Computed values

- TaCo2 [Fd-3m], ε_biax = +0.5% in the (111) plane: EAM (force field) atomic volume 13.1 Å3/atom [observed: unstrained TaCo2 (Fd-3m): volume = 12.59 Å³/atom (diffraction)]
- Sc3CoC4 [Immm], -1% strain applied along the [100] axis: DFT (r2SCAN) atomic volume 11.0 Å3/atom [observed: unstrained Sc3CoC4 (Immm): volume = 11.11 Å³/atom (293 K, diffraction)]
- AgCu3In2 [Amm2], ε_biax = +2.4% in the (001) plane: MACE-MPA-0 (machine-learned potential) atomic volume 16.8 Å3/atom
- FeSb [P63/mmc], spins ferromagnetic: DFT (PBE) atomic volume 17.5 Å3/atom
- ordered Hg0.375Zn0.625S [Pm], +1% strain applied along the [010] axis: PET-OMAD-S (machine-learned potential) atomic volume 21.4 Å3/atom
- ordered Mg0.5Zn0.5O [P3m1], P3m1 ordering, 33% unlike pairs: DFT (PBE) atomic volume 12.3 Å3/atom
- YInSc5N7 [Cm], -1% biaxial strain in the (001) plane: DFT (PBEsol) atomic volume 11.6 Å3/atom
- aluminium tantalate (AlTaO4) [P-6m2]: PBE+D3(BJ) atomic volume 11.3 Å3/atom [observed: AlTaO4 (C2/m): volume = 11.73 Å³/atom (diffraction)]